Q: What does r²SCAN give for CuHg2AlS4 in I-4?
A: The ΔH_f is -0.61 eV/atom.

Q: What does PBEsol give for Cd5Se3Te2 in Imm2 (+1.6% equibiaxial strain in (010))?
A: The min. optical phonon freq. at Γ (imag. as negative) is 29.91 cm-1.

Experimentally, unstrained BaNb2O6 (C2221) has a band gap of 3.84 eV (powder, diffuse reflectance).
Task: estimate the evGW0@PBEsol result for BaNb2O6 in C2/m (-0.8% uniaxial strain along [001]).
Answer: calculated minimum direct energy gap 5.973 eV

Q: What does optB86b-vdW give for In3AlSb2As2 in R3m (-2.4% biaxial strain in the (0001) plane)?
A: The calculated bandgap is 0.00 eV.

Task: estimate the r²SCAN+D3(BJ) result for In2Se5S in P1 (uniaxial [001] strain of +2%) (remark: without LO-TO splitting).
Answer: highest phonon wavenumber at q = 0 (without LO–TO splitting) 294 cm-1

Task: estimate the PET-OMAD-S (machine-learned potential) result for V3In in Pm-3n (remark: without LO-TO splitting).
Answer: highest phonon wavenumber at q = 0 (without LO–TO splitting) 246 cm-1

Task: estimate the CHGNet 0.3.0 (machine-learned potential) result for VInO3 in R-3.
Answer: bulk modulus B_0 132 GPa

Q: What does HSE06 give for Rb2HfBr6 in Fm-3m?
A: The atomic volume is 35.9 Å^3/atom.

Task: estimate the PBEsol result for TiZrSb in I4mm.
Answer: θ_D from elastic constants 360.6 K

Q: What does PBEsol give for cadmium silicon phosphide in I-42d (uniaxial [110] strain of +2.4%)?
A: The atomic volume is 21.1 Å^3/atom.

Task: estimate the PBEsol result for AlGaP2 in P-4m2 (superlattice with 4/4 periodicity) (remark: doubtful).
Answer: phonon thermal conductivity along the c-axis at 300 K 26.85 W m-1 K-1

Q: What does r²SCAN give for L12 NiAu3?
A: The ΔH_f is 0.12 eV/atom.

Task: estimate the PET-OMat-S (machine-learned potential) result for MgHg2Te3 in Imm2.
Answer: Voigt–Reuss–Hill shear modulus 13.07 GPa, Young's modulus (Voigt–Reuss–Hill average) 34.56 GPa, Poisson's ratio (Voigt–Reuss–Hill average) 0.322, isotropic aggregate V_P 2.833 km/s, aggregate shear-wave velocity V_S 1.451 km/s and θ_D from elastic constants 146.5 K

Task: estimate the r²SCAN result for thionyl chloride in P21/m (pressurized to 2 GPa).
Answer: calculated bandgap 3.33 eV

Q: What does PET-OMat-S (machine-learned potential) give for MgZr3Zn2NiAl2 in Amm2?
A: The Voigt–Reuss–Hill shear modulus is 53.85 GPa, the Young's modulus (Voigt–Reuss–Hill average) is 137.2 GPa, the Poisson's ratio (Voigt–Reuss–Hill average) is 0.275, the isotropic aggregate V_P is 5.515 km/s, the aggregate shear-wave velocity V_S is 3.075 km/s and the θ_D from elastic constants is 392.3 K.

Task: estimate the PBEsol result for Sr3Sc2O6 in I4/mmm (in the Sr3Al2O6 lattice).
Answer: calculated bandgap 2.48 eV